Computed values

Within r2SCAN meta-GGA, Al1 Ni6 Si1 (P4/mmm, tetragonal) is found to have an equilibrium crystal shape (ECS) elongation of 1, a degree of flatness of the equilibrium particle shape of 1, a weighted surface energy of the Wulff shape of 2.24 J m⁻², an E_form (5 nm NP) of -0.239 eV per atom and a degree of sphericity of the equilibrium crystal habit of 0.93.
B1 Ga7 Gd8 O24 (P-1, triclinic) was studied in r2SCAN meta-GGA, where its incompressibility equals 146 GPa.
Within r2SCAN meta-GGA, a neutral Zn vacancy in Ag2ZnSiTe4 (I-4) is found to have a change in total supercell magnetisation on introducing a vacancy of 0.00 μ_B.
double perovskite Sr2ScSbO6 (P21/c, monoclinic) was studied in r²SCAN+rVV10, where its incompressibility equals 163 GPa.
CoV16Si7O56 (R-3) was studied in r2SCAN meta-GGA, where its G equals 49 GPa and its Young's modulus equals 114 GPa.
Within HSE06 hybrid DFT, Lu2 Mo1 O6 (C2/c, monoclinic) is found to have a computed electronic band gap of 3.2 eV.
B_i in Al1 Ge1 (P-1, triclinic) was studied in r2SCAN meta-GGA (remark: with the framework broken), where its E_b of one added B atom equals -2.58 eV.
Within HSE06 hybrid DFT, α-cadmium diphosphide is found to have a computed direct band gap of 2.46 eV. Measurements on CdP2 (P43212) find a band gap of 2.06 eV (single crystal, 300 K).